SnHg3Se2Te2 [Fmm2] | MACE-MPA-0 (machine-learned potential) | volume 28 Å³ per atom
CdSe [Fm-3m] | PET-MAD-S 1.6 (machine-learned potential) | volume 23 Å³ per atom; vs experiment: CdSe (P63mc): volume = 28.05 Å³/atom (diffraction)
dolomite-type CdMgC2O6 [R-3] | DFT-HSE06 | volume 10 Å³ per atom; vs experiment: volume = 10.30 Å³/atom (diffraction)
Ti2SnS3Se3 [P3m1] | r2SCAN+D3(BJ) | volume 22 Å³ per atom
Rb2Ga2SiGe [P-6m2], (0001)-plane biaxial strain: +2% | DFT-HSE06 | volume 31 Å³ per atom
GaSBr [Pmn21] | BEEF-vdW | volume 29 Å³ per atom
Ga3N2P [I-4m2] | DFT-HSE06 | volume 14 Å³ per atom
NaSrZnBi [Imm2] | DFT-PBEsol | volume 29 Å³ per atom
CaPtZnAl2 [I4mm] | HSEsol+SOC | volume 19 Å³ per atom
CdSiP2 [I-42d], at 0.5 GPa | PET-OMAD-S (machine-learned potential) | volume 21 Å³ per atom
Mg2Zn3CdSe6 [P1] | PET-OMat-S (machine-learned potential) | volume 26 Å³ per atom
LaO2 [C2/m] | DFT-r2SCAN | volume 16 Å³ per atom
Ca2CuO3 [Immm] | CHGNet 0.3.0 (machine-learned potential) | volume 13 Å³ per atom; vs experiment: volume = 12.56 Å³/atom (diffraction)
SbAlPAs [Cc] | DFT-PBEsol | volume 22 Å³ per atom
CaLa2CSn [P4/mmm] | DFT-PBEsol | volume 26 Å³ per atom
MgHfRhGa [F-43m] | vdW-DF2 | volume 18 Å³ per atom